Relaxed structures from a DFT study of Na on Zr's site in ZrSiO4 (I41/amd)

They can include metastable forms and reference structures, such as a clean host or a free molecule. Learned potentials proposed many of the starting structures, and made any amorphous part.

A periodic cell (NaO64Si16Zr15, charge -2, net moment 1 μB), relaxed in DD-RSH-CAM with forces of up to 0.16 eV/Å left:
96
Lattice="6.6226 -6.6226 5.988 6.6226 6.6226 5.988 -6.6226 -6.6226 5.988" pbc="T T T"
O -1.215 -1.686 2.673
O 1.216 -1.686 2.673
Si 0 -1.663 3.738
Zr 3.301 1.656 3.731
O 3.295 -0.447 4.146
O 3.312 -2.864 4.15
O 0 -2.891 4.786
O 0 -0.438 4.791
Si 3.273 -1.654 5.241
Zr 0 -4.971 5.274
O -4.509 -4.975 5.649
O 4.51 -4.975 5.649
O -2.097 -4.964 5.671
O 2.098 -4.964 5.671
O 4.559 1.615 5.691
O 2.125 1.651 5.657
O 2.009 -1.661 6.246
O 4.397 -1.633 6.358
Si -3.315 -4.968 6.733
Si 3.315 -4.968 6.734
Na 6.623 -1.768 6.715
Zr 0.001 -1.646 6.746
Si 3.326 1.65 6.738
Zr 6.623 4.984 6.709
O 6.623 -3.906 7.115
O 0 -3.759 7.139
O 6.623 -6.287 7.231
O 0 -6.16 7.169
O 6.623 0.466 7.245
O 6.623 2.892 7.154
O -3.32 -6.179 7.803
O 3.32 -6.179 7.803
O -3.314 -3.777 7.821
O 3.315 -3.777 7.821
O 3.311 0.463 7.829
O 3.318 2.869 7.797
Zr -3.305 -8.281 8.231
Zr 3.306 -8.281 8.23
Si 6.623 -5.022 8.232
Si 0 -4.946 8.225
Zr 3.389 -1.659 8.198
Si 6.623 1.793 8.297
O -1.21 -8.263 8.614
O 1.211 -8.263 8.614
O -1.214 -1.639 8.645
O 1.214 -1.639 8.645
O 5.316 -1.648 8.842
O 7.931 -1.647 8.842
O 5.417 -4.984 9.324
O 7.829 -4.985 9.324
O -1.219 -4.914 9.282
O 1.219 -4.914 9.283
O 5.4 1.686 9.309
O 7.846 1.685 9.309
Si 0 -8.26 9.718
Zr 3.323 -4.967 9.718
Si 6.623 -1.65 9.743
Si 0 -1.632 9.715
Zr 3.277 1.647 9.736
Zr 9.97 1.647 9.736
O 3.312 -9.486 10.138
O 3.329 -7.069 10.134
O 3.27 -2.899 10.186
O 9.976 -2.899 10.186
O 3.277 -0.431 10.177
O 9.969 -0.431 10.176
O 0 -9.572 10.616
O 0 -6.949 10.63
O 0 -2.86 10.779
O 6.623 -2.866 10.843
O 0 -0.434 10.807
O 6.623 -0.434 10.845
Zr 0 -4.991 11.139
Si 3.35 -8.276 11.229
Zr 6.623 -4.961 11.226
Si 3.302 -1.661 11.218
Si 9.944 -1.661 11.218
Zr 0 -11.501 11.255
O 4.499 -4.971 11.645
O 2.065 -5.008 11.679
O 4.614 -8.284 12.235
O 2.226 -8.256 12.346
O 2.105 -1.663 12.309
O 4.514 -1.657 12.291
O 8.732 -1.657 12.291
O 11.141 -1.663 12.309
Si 3.298 -4.972 12.726
Zr 6.623 -1.654 12.724
O 6.623 -6.155 13.121
O 6.623 -3.757 13.148
O 3.312 -6.16 13.817
O 3.305 -3.754 13.785
Zr 3.234 -8.282 14.186
Si 6.623 -4.967 14.22
O 5.398 -4.994 15.264
O 7.848 -4.994 15.265

A periodic cell (NaO64Si16Zr15, charge +3, net moment 4 μB), relaxed in DD-RSH-CAM with forces of up to 0.12 eV/Å left:
96
Lattice="6.6226 -6.6226 5.988 6.6226 6.6226 5.988 -6.6226 -6.6226 5.988" pbc="T T T"
O -1.206 -1.687 2.646
O 1.206 -1.65 2.725
Si -0.041 -1.656 3.757
Zr 3.31 1.673 3.764
O 3.271 -2.841 4.187
O 3.244 -0.411 4.192
O -0.112 -0.451 4.838
O -0.101 -2.846 4.857
Si 3.09 -1.629 5.201
Zr -0.024 -4.956 5.294
O -4.584 -4.89 5.717
O -2.153 -4.925 5.679
O 2.093 -4.891 5.656
O 4.54 -4.889 5.684
O 4.6 1.584 5.716
O 2.139 1.665 5.678
O 1.949 -1.641 6.319
O 4.375 -1.589 6.325
Si 3.303 -4.895 6.725
Zr -0.13 -1.651 6.711
Si -3.35 -4.915 6.77
Na 6.533 -1.744 6.803
Si 3.347 1.637 6.752
Zr 6.636 4.987 6.766
O 0.024 -6.151 7.173
O 6.615 -6.231 7.194
O -0.08 -3.736 7.181
O 6.525 0.488 7.231
O 6.623 2.901 7.156
O 6.627 -3.833 7.26
O -3.318 -6.135 7.841
O 3.293 -6.1 7.785
O 3.338 -3.657 7.787
O 3.355 0.388 7.79
O 3.341 2.836 7.829
O -3.384 -3.715 7.864
Zr 3.335 -8.257 8.166
Zr -3.301 -8.243 8.246
Si -0.004 -4.952 8.246
Si 6.629 -5.131 8.337
Zr 3.104 -1.614 8.319
Si 6.589 1.806 8.318
O 1.243 -8.396 8.57
O -1.258 -1.636 8.638
O -1.167 -8.164 8.747
O 1.122 -1.649 8.656
O 7.894 -1.61 8.722
O 5.335 -1.728 8.907
O 5.401 -4.955 9.33
O 1.217 -4.875 9.308
O 5.374 1.697 9.341
O 7.81 1.707 9.327
O -1.177 -5.022 9.368
O 7.835 -5.03 9.368
Si 0.1 -8.459 9.696
Zr 3.32 -4.921 9.709
Si -0.072 -1.63 9.734
Zr 9.926 1.685 9.735
Si 6.763 -1.64 9.822
Zr 3.274 1.711 9.763
O 3.408 -6.992 9.997
O 3.215 -9.429 10.115
O 9.99 -2.854 10.201
O 3.316 -2.802 10.163
O 3.231 -0.4 10.185
O 9.971 -0.414 10.196
O -0.047 -9.665 10.681
O 0.621 -7.216 10.782
O 6.653 -2.863 10.847
O -0.034 -2.846 10.799
O -0.033 -0.455 10.819
O 6.667 -0.417 10.851
Si 3.161 -8.142 11.062
Zr -0.025 -11.629 11.168
Zr 0.04 -4.825 11.186
Zr 6.61 -4.962 11.29
Si 3.313 -1.603 11.267
Si 9.96 -1.632 11.256
O 1.616 -7.783 11.649
O 4.49 -4.953 11.656
O 2.073 -4.934 11.672
O 2.108 -1.644 12.344
O 4.527 -1.608 12.338
O 8.739 -1.634 12.297
O 11.162 -1.64 12.325
O 4.096 -8.228 12.353
Si 3.294 -4.941 12.748
Zr 6.635 -1.638 12.758
O 6.588 -6.193 13.125
O 6.584 -3.773 13.168
O 3.22 -6.148 13.829
O 3.328 -3.727 13.824
Si 6.599 -4.998 14.222
Zr 3.295 -8.234 14.358
O 5.382 -5.051 15.279
O 7.828 -5.044 15.271

A periodic cell (NaO64Si16Zr15, charge +2, net moment 1 μB), relaxed in DD-RSH-CAM with forces of up to 0.11 eV/Å left:
96
Lattice="6.6226 -6.6226 5.988 6.6226 6.6226 5.988 -6.6226 -6.6226 5.988" pbc="T T T"
O -1.233 -1.536 2.614
O 1.22 -1.534 2.606
Si -0.003 -1.606 3.638
Zr 3.286 1.679 3.742
O 0.012 -3.173 4.098
O 3.221 -2.875 4.143
O 3.287 -0.428 4.187
O 0.031 -0.623 4.887
Si 3.141 -1.668 5.174
Zr -0.002 -5.124 5.333
O -4.497 -4.967 5.674
O -2.079 -4.967 5.701
O 2.075 -4.973 5.703
O 4.492 -4.97 5.658
O 2.132 1.667 5.675
O 4.579 1.68 5.657
O 4.465 -1.665 6.235
O 2.03 -1.718 6.313
Si 3.358 1.65 6.74
Zr 6.604 5.059 6.722
Si -3.304 -4.961 6.758
Si 3.308 -4.953 6.753
Na 6.749 -1.967 6.905
Zr 0.018 -1.566 6.856
O 0.008 -3.71 7.063
O 6.619 -6.258 7.206
O 0 -6.152 7.231
O 6.588 -3.939 7.186
O 6.62 2.877 7.255
O 3.355 0.38 7.742
O -3.295 -6.169 7.838
O 3.29 -6.151 7.846
O -3.305 -3.763 7.844
O 3.368 -3.719 7.804
O 3.354 2.843 7.833
Zr -3.332 -8.276 8.193
Zr 3.313 -8.276 8.232
Si 0.006 -4.865 8.209
Si 6.613 -5.058 8.285
Zr 3.333 -1.653 8.316
O -1.229 -8.29 8.67
O 1.207 -8.293 8.664
O -1.18 -1.586 8.678
O 1.225 -1.581 8.698
O 5.365 -1.61 8.755
Si 6.623 2.338 8.756
O 7.899 -1.758 8.948
O -1.194 -4.804 9.293
O 1.21 -4.799 9.289
O 5.377 1.519 9.321
O 7.854 1.487 9.31
O 5.424 -5.066 9.388
O 7.815 -5.042 9.376
Si -0.008 -8.445 9.68
Zr 3.336 -4.982 9.748
Zr 9.953 1.619 9.738
Si 6.479 -1.693 9.843
Si 0.017 -1.511 9.752
Zr 3.301 1.658 9.762
O 9.866 -2.843 10.138
O 3.36 -9.48 10.155
O 3.307 -7.073 10.172
O 3.303 -2.87 10.175
O 3.297 -0.445 10.174
O 9.951 -0.44 10.158
O 0.005 -6.887 10.554
O -0.003 -9.521 10.784
O -0.002 -2.726 10.822
O -0.004 -0.35 10.837
O 6.578 -2.917 10.863
O 6.568 -0.508 10.927
Zr 0.008 -4.676 11.12
Si 3.304 -1.656 11.242
Si 9.906 -1.643 11.23
Zr -0.001 -11.522 11.322
Si 3.377 -8.284 11.256
Zr 6.624 -4.989 11.266
O 2.041 -4.966 11.665
O 4.489 -4.972 11.664
O -0.017 -6.786 11.831
O 4.662 -8.336 12.265
O 2.091 -1.657 12.299
O 4.509 -1.659 12.324
O 11.122 -1.671 12.293
O 8.704 -1.643 12.318
O 2.276 -8.249 12.412
Si 3.272 -4.966 12.735
Zr 6.617 -1.688 12.773
O 6.629 -6.141 13.162
O 6.625 -3.747 13.173
O 3.344 -6.175 13.806
O 3.257 -3.751 13.799
Zr 3.394 -8.269 14.171
Si 6.631 -4.94 14.264
O 7.862 -4.962 15.292
O 5.407 -4.944 15.302

A periodic cell (NaO64Si16Zr15, charge +2, net moment 1 μB), relaxed in HSE06 with forces of up to 0.22 eV/Å left:
96
Lattice="6.6226 -6.6226 5.988 6.6226 6.6226 5.988 -6.6226 -6.6226 5.988" pbc="T T T"
O -1.24 -1.539 2.616
O 1.231 -1.534 2.611
Si -0.003 -1.611 3.643
Zr 3.285 1.667 3.74
O 0.014 -3.191 4.106
O 3.232 -2.883 4.149
O 3.3 -0.421 4.196
O 0.029 -0.616 4.892
Si 3.158 -1.671 5.19
Zr 0 -5.127 5.317
O 4.578 1.695 5.645
O -4.503 -4.97 5.674
O -2.072 -4.966 5.69
O 2.069 -4.969 5.691
O 4.499 -4.979 5.655
O 2.12 1.667 5.674
O 2.026 -1.728 6.32
O 4.471 -1.658 6.258
Si 3.307 -4.957 6.748
Si 3.355 1.653 6.734
Zr 6.606 5.059 6.72
Si -3.301 -4.961 6.756
Na 6.744 -1.937 6.934
Zr 0.008 -1.574 6.852
O 0.008 -3.706 7.049
O 6.622 -6.256 7.197
O -0.004 -6.163 7.228
O 6.575 -3.92 7.19
O 6.622 2.877 7.234
O 3.356 0.369 7.729
O -3.288 -6.178 7.838
O 3.284 -6.162 7.841
O -3.307 -3.757 7.844
O 3.374 -3.716 7.8
O 3.351 2.849 7.832
Zr -3.329 -8.278 8.2
Zr 3.309 -8.279 8.241
Si 0.004 -4.864 8.201
Si 6.611 -5.054 8.283
Zr 3.34 -1.658 8.304
O -1.24 -8.276 8.683
O 1.211 -8.277 8.677
O -1.194 -1.593 8.678
O 1.229 -1.583 8.694
Si 6.624 2.32 8.736
O 5.379 -1.608 8.76
O 7.933 -1.793 8.951
O -1.205 -4.799 9.286
O 1.218 -4.794 9.28
O 5.37 1.493 9.295
O 7.863 1.461 9.283
O 5.415 -5.075 9.388
O 7.823 -5.051 9.372
Si -0.011 -8.436 9.693
Zr 3.336 -4.983 9.746
Si 0.013 -1.505 9.75
Zr 9.955 1.623 9.736
Si 6.526 -1.703 9.831
Zr 3.303 1.656 9.757
O 9.839 -2.845 10.139
O 3.35 -9.489 10.153
O 3.298 -7.066 10.171
O 3.309 -2.88 10.171
O 3.297 -0.439 10.169
O 9.951 -0.429 10.158
O -0.001 -6.867 10.581
O -0.006 -9.509 10.808
O -0.001 -2.723 10.825
O -0.007 -0.336 10.836
O 6.578 -2.931 10.868
O 6.596 -0.506 10.922
Zr 0.009 -4.674 11.121
Si 3.309 -1.657 11.24
Si 9.898 -1.631 11.235
Zr -0.001 -11.513 11.328
Si 3.361 -8.285 11.256
Zr 6.624 -4.997 11.265
O 2.038 -4.968 11.66
O 4.5 -4.97 11.665
O -0.028 -6.755 11.872
O 4.655 -8.346 12.26
O 2.086 -1.66 12.298
O 4.52 -1.657 12.326
O 11.127 -1.68 12.29
O 8.696 -1.638 12.327
O 2.242 -8.239 12.405
Si 3.274 -4.966 12.733
Zr 6.614 -1.684 12.773
O 6.626 -6.148 13.167
O 6.626 -3.737 13.177
O 3.356 -6.18 13.805
O 3.254 -3.744 13.8
Zr 3.371 -8.266 14.17
Si 6.632 -4.937 14.266
O 7.87 -4.961 15.297
O 5.403 -4.933 15.307

A periodic cell (NaO64Si16Zr15, charge -2, net moment 1 μB), relaxed in HSE06 with forces of up to 0.31 eV/Å left:
96
Lattice="6.6226 -6.6226 5.988 6.6226 6.6226 5.988 -6.6226 -6.6226 5.988" pbc="T T T"
O -1.243 -1.657 2.698
O 1.223 -1.656 2.693
Si -0.008 -1.656 3.748
Zr 3.31 1.647 3.759
O 3.298 -0.442 4.15
O 3.298 -2.871 4.15
O -0.031 -2.879 4.815
O -0.031 -0.434 4.814
Zr -0.002 -4.977 5.24
Si 3.269 -1.656 5.243
O -4.513 -4.98 5.643
O -2.092 -4.963 5.673
O 2.09 -4.96 5.671
O 4.509 -4.969 5.654
O 2.09 1.648 5.671
O 4.51 1.656 5.655
O 1.997 -1.656 6.248
O 4.396 -1.656 6.357
Si -3.318 -4.959 6.732
Si 3.31 -4.966 6.741
Si 3.31 1.654 6.74
Zr 6.631 4.967 6.728
Zr 0.019 -1.655 6.764
Na 6.527 -1.656 6.758
O 6.649 -3.86 7.114
O -0.009 -3.754 7.15
O 6.649 0.548 7.115
O 6.615 -6.266 7.221
O -0.002 -6.178 7.17
O 6.615 2.954 7.221
O -3.315 -6.163 7.818
O 3.314 -6.189 7.807
O 3.3 -3.763 7.824
O -3.355 -3.716 7.777
O 3.3 0.45 7.823
O 3.314 2.877 7.806
Zr -3.305 -8.28 8.238
Zr 3.304 -8.28 8.196
Si -0.006 -4.958 8.243
Si 6.624 -4.994 8.23
Zr 3.401 -1.656 8.203
Si 6.624 1.682 8.23
O -1.217 -8.279 8.619
O 1.23 -8.278 8.62
O -1.21 -1.657 8.678
O 1.232 -1.657 8.653
O 5.324 -1.656 8.839
O 7.955 -1.656 8.821
O 5.406 -4.964 9.322
O 7.839 -4.981 9.326
O -1.251 -4.922 9.276
O 1.23 -4.931 9.286
O 5.406 1.652 9.322
O 7.839 1.669 9.326
Si 0.005 -8.279 9.721
Zr 3.302 -4.929 9.725
Si 0.025 -1.656 9.745
Si 6.641 -1.656 9.738
Zr 3.302 1.618 9.723
Zr 9.934 1.663 9.744
O 3.331 -9.508 10.158
O 3.331 -7.049 10.157
O 3.282 -2.886 10.182
O 9.987 -2.884 10.178
O 3.282 -0.426 10.182
O 9.987 -0.428 10.179
O 0.012 -9.59 10.627
O 0.012 -6.967 10.626
O 0.017 -2.878 10.816
O 6.639 -2.874 10.843
O 0.017 -0.434 10.817
O 6.639 -0.438 10.844
Si 3.431 -8.279 11.176
Zr 6.621 -4.959 11.231
Si 3.311 -1.656 11.229
Si 9.954 -1.656 11.235
Zr -0.005 -11.517 11.262
Zr -0.005 -5.041 11.264
O 2.11 -4.956 11.631
O 4.531 -4.972 11.662
O 2.116 -8.279 12.234
O 4.551 -8.279 12.313
O 2.114 -1.656 12.329
O 4.528 -1.656 12.301
O 8.73 -1.655 12.291
O 11.152 -1.656 12.321
Si 3.304 -4.976 12.72
Zr 6.626 -1.656 12.723
O 6.614 -6.181 13.139
O 6.621 -3.756 13.159
O 3.267 -6.219 13.765
O 3.307 -3.771 13.805
Si 6.617 -4.977 14.231
Zr 3.287 -8.278 14.304
O 5.371 -5.012 15.264
O 7.853 -5.003 15.274

A periodic cell (NaO64Si16Zr15, charge +2, net moment 1 μB), relaxed in DD-RSH-CAM with forces of up to 0.22 eV/Å left:
96
Lattice="6.6226 -6.6226 5.988 6.6226 6.6226 5.988 -6.6226 -6.6226 5.988" pbc="T T T"
O -1.217 -1.531 2.61
O 1.232 -1.526 2.609
Si 0.008 -1.597 3.64
Zr 3.287 1.636 3.761
O 0.003 -3.162 4.102
O 3.259 -2.864 4.16
O 3.313 -0.456 4.186
O -0.029 -0.616 4.89
Zr 0.001 -5.111 5.339
Si 3.244 -1.672 5.265
O -4.491 -4.999 5.654
O -2.075 -4.974 5.702
O 2.08 -4.968 5.7
O 4.497 -4.972 5.671
O 2.131 1.653 5.672
O 4.577 1.652 5.679
O 1.961 -1.721 6.277
O 4.346 -1.648 6.417
Si 3.345 1.653 6.747
Zr 6.642 5.065 6.719
Si -3.307 -4.966 6.752
Si 3.305 -4.966 6.757
Na 6.51 -1.941 6.903
Zr -0.014 -1.558 6.859
O -0.007 -3.707 7.065
O -0.005 -6.15 7.232
O 6.619 -6.244 7.206
O 6.636 -3.921 7.196
O 6.63 2.884 7.254
O -3.281 -6.159 7.848
O 3.292 -6.173 7.837
O 3.317 -3.767 7.842
O -3.375 -3.73 7.799
O 3.264 0.447 7.819
O 3.363 2.868 7.812
Zr -3.313 -8.281 8.231
Zr 3.331 -8.276 8.191
Si -0.01 -4.864 8.21
Zr 3.241 -1.661 8.182
Si 6.625 -5.047 8.289
O -1.206 -8.298 8.666
O 1.228 -8.29 8.668
O -1.223 -1.582 8.697
O 1.19 -1.571 8.683
O 7.894 -1.665 8.766
Si 6.625 2.348 8.755
O 5.357 -1.521 8.929
O -1.214 -4.796 9.289
O 1.189 -4.808 9.293
O 5.388 1.514 9.314
O 7.861 1.513 9.32
O 7.819 -5.065 9.386
O 5.426 -5.03 9.382
Si 0.01 -8.445 9.681
Zr 3.326 -4.947 9.736
Zr 3.298 1.616 9.733
Si 6.763 -1.675 9.841
Si -0.015 -1.507 9.751
Zr 9.942 1.651 9.76
O 3.399 -9.506 10.133
O 3.397 -0.484 10.135
O 3.342 -7.062 10.173
O 3.293 -2.887 10.161
O 9.956 -2.878 10.178
O 9.944 -0.453 10.172
O -0.011 -6.886 10.546
O 0.012 -9.523 10.784
O 0.003 -2.721 10.821
O 0.001 -0.346 10.836
O 6.669 -2.908 10.859
O 6.665 -0.5 10.928
Zr -0.011 -4.673 11.118
Si 3.484 -8.299 11.163
Si 3.345 -1.681 11.23
Si 9.945 -1.662 11.243
Zr -0.004 -11.521 11.323
Zr 6.618 -4.978 11.266
O 2.031 -4.97 11.654
O 4.484 -4.963 11.667
O 0.006 -6.778 11.828
O 2.159 -8.287 12.224
O 4.6 -8.351 12.295
O 4.542 -1.683 12.323
O 8.735 -1.663 12.319
O 11.154 -1.656 12.303
O 2.124 -1.641 12.287
Si 3.258 -4.985 12.73
Zr 6.628 -1.688 12.773
O 6.614 -6.136 13.162
O 6.624 -3.745 13.175
O 3.265 -6.252 13.735
O 3.255 -3.788 13.82
Zr 3.294 -8.291 14.304
Si 6.616 -4.94 14.266
O 5.383 -4.957 15.293
O 7.841 -4.95 15.304

A periodic cell (NaO64Si16Zr15, charge -2, net moment 1 μB), relaxed in DD-RSH-CAM:
96
Lattice="6.6226 -6.6226 5.988 6.6226 6.6226 5.988 -6.6226 -6.6226 5.988" pbc="T T T"
O -1.235 -1.656 2.696
O 1.217 -1.656 2.696
Si -0.009 -1.656 3.747
Zr 3.312 1.643 3.753
O 3.293 -2.862 4.147
O 3.293 -0.45 4.147
O -0.033 -2.871 4.813
O -0.033 -0.441 4.813
Zr -0.004 -4.972 5.243
Si 3.252 -1.656 5.24
O -4.504 -4.968 5.645
O -2.099 -4.961 5.675
O 2.099 -4.959 5.669
O 4.502 -4.967 5.652
O 2.098 1.646 5.669
O 4.502 1.654 5.652
O 1.988 -1.656 6.243
O 4.367 -1.656 6.358
Si -3.316 -4.953 6.735
Si 3.31 -4.964 6.739
Si 3.31 1.652 6.739
Zr 6.636 4.967 6.729
Zr 0.016 -1.656 6.763
Na 6.508 -1.656 6.759
O 6.644 -3.885 7.116
O 6.644 0.573 7.116
O 6.617 -6.271 7.225
O -0.001 -6.169 7.169
O -0.008 -3.759 7.151
O 6.617 2.959 7.225
O -3.316 -6.155 7.816
O 3.315 -6.181 7.803
O 3.303 -3.77 7.825
O -3.352 -3.719 7.782
O 3.303 0.458 7.824
O 3.315 2.869 7.803
Zr -3.306 -8.279 8.234
Zr 3.308 -8.279 8.199
Si -0.005 -4.957 8.242
Si 6.625 -5.008 8.233
Zr 3.408 -1.656 8.207
Si 6.625 1.696 8.233
O -1.212 -8.279 8.613
O 1.224 -8.279 8.613
O -1.202 -1.656 8.684
O 1.223 -1.656 8.654
O 5.331 -1.656 8.848
O 7.954 -1.656 8.834
O 5.414 -4.968 9.323
O 7.832 -4.983 9.329
O -1.242 -4.925 9.276
O 1.224 -4.932 9.283
O 5.414 1.656 9.323
O 7.832 1.672 9.329
Si 0.004 -8.279 9.712
Zr 3.301 -4.93 9.726
Si 0.026 -1.656 9.747
Si 6.642 -1.656 9.746
Zr 3.301 1.618 9.726
Zr 9.935 1.667 9.741
O 3.339 -9.503 10.151
O 3.339 -7.055 10.151
O 3.284 -2.88 10.184
O 9.987 -2.875 10.184
O 3.284 -0.432 10.184
O 9.987 -0.437 10.184
O 0.009 -9.584 10.616
O 0.01 -6.973 10.616
O 0.017 -2.871 10.817
O 6.64 -2.868 10.849
O 0.017 -0.441 10.817
O 6.64 -0.444 10.849
Si 3.45 -8.279 11.161
Zr 6.619 -4.963 11.231
Si 3.311 -1.656 11.23
Si 9.956 -1.656 11.241
Zr -0.002 -11.506 11.262
Zr -0.002 -5.051 11.262
O 2.119 -4.968 11.633
O 4.524 -4.974 11.663
O 2.125 -8.279 12.217
O 4.545 -8.279 12.309
O 2.122 -1.656 12.329
O 4.521 -1.656 12.3
O 8.739 -1.656 12.295
O 11.146 -1.656 12.324
Si 3.306 -4.981 12.723
Zr 6.623 -1.656 12.725
O 6.615 -6.176 13.139
O 6.622 -3.766 13.157
O 3.271 -6.216 13.77
O 3.306 -3.78 13.803
Si 6.617 -4.978 14.23
Zr 3.29 -8.279 14.318
O 5.38 -5.009 15.264
O 7.846 -5.002 15.271

A periodic cell (NaO64Si16Zr15, atomic moments summing to 0.9 μB), relaxed in r2SCAN with forces of up to 0.10 eV/Å left:
96
Lattice="6.6226 -6.6226 5.988 6.6226 6.6226 5.988 -6.6226 -6.6226 5.988" pbc="T T T"
O -1.233 -1.78 2.622
O 1.233 -1.78 2.623
Si 0 -1.715 3.657
Zr 3.331 1.68 3.755
O 3.271 -0.434 4.148
O 0 -0.129 4.112
O 3.314 -2.873 4.177
O -0.002 -2.737 4.881
Zr 0 -4.962 5.272
Si 3.263 -1.64 5.254
O -4.587 -4.961 5.682
O -2.116 -4.968 5.682
O 2.118 -4.967 5.681
O 4.59 -4.957 5.684
O 2.067 1.651 5.69
O 4.508 1.665 5.673
O 1.969 -1.565 6.238
O 4.424 -1.679 6.355
Si -3.346 -4.962 6.748
Si 3.347 -4.96 6.748
Zr 6.623 4.879 6.709
Zr 0 -1.734 6.849
Si 3.303 1.651 6.751
Na 6.62 -1.399 6.971
O 0.001 -6.205 7.192
O 6.623 -6.193 7.233
O 0.001 -3.795 7.182
O 6.625 0.597 7.188
O 6.621 2.941 7.2
O -3.366 -6.191 7.808
O 3.366 -6.19 7.808
O -3.264 -3.747 7.813
O 3.264 -3.746 7.815
O 3.322 0.449 7.838
O 3.28 2.875 7.821
Zr -3.315 -8.28 8.236
Zr 3.315 -8.28 8.236
Zr 3.402 -1.657 8.222
Si 0.001 -5.001 8.277
Si 6.623 1.732 8.28
O -1.222 -8.291 8.68
O 1.223 -8.291 8.682
Si 6.623 -5.64 8.735
O -1.229 -1.72 8.679
O 1.228 -1.72 8.679
O 7.921 -1.664 8.849
O 5.321 -1.658 8.852
O -1.231 -5.003 9.315
O 1.232 -5.002 9.315
O 5.374 -4.792 9.273
O 7.872 -4.794 9.274
O 5.413 1.744 9.368
O 7.833 1.747 9.368
Si -0.001 -8.153 9.711
Zr 3.292 -4.942 9.743
Si 0 -1.796 9.726
Zr 3.326 1.654 9.738
Zr 9.92 1.655 9.738
Si 6.622 -1.621 9.763
O 3.353 -7.056 10.136
O 3.31 -9.496 10.165
O 3.288 -2.883 10.191
O 9.957 -2.883 10.191
O 3.28 -0.406 10.194
O 9.963 -0.406 10.194
O -0.01 -9.693 10.577
O 0 -7.047 10.798
O -0.001 -2.973 10.819
O 0.001 -0.575 10.812
O 6.621 -2.811 10.905
O 6.624 -0.391 10.851
Zr 0 -11.854 11.13
Si 3.36 -8.263 11.241
Si 3.313 -1.646 11.232
Si 9.932 -1.646 11.232
Zr 0 -5.056 11.321
Zr 6.623 -4.798 11.299
O 2.115 -4.957 11.661
O 4.556 -4.972 11.678
O 0.016 -9.802 11.922
O 4.652 -8.186 12.228
O 2.199 -8.303 12.342
O 2.09 -1.651 12.302
O 4.531 -1.645 12.317
O 8.714 -1.646 12.318
O 11.155 -1.648 12.301
Si 3.32 -4.972 12.739
Zr 6.623 -1.629 12.743
O 6.624 -6.216 13.042
O 6.622 -3.759 13.216
O 3.297 -6.174 13.825
O 3.344 -3.748 13.809
Zr 3.219 -8.28 14.21
Si 6.622 -5.059 14.189
O 5.41 -5.116 15.268
O 7.834 -5.111 15.27
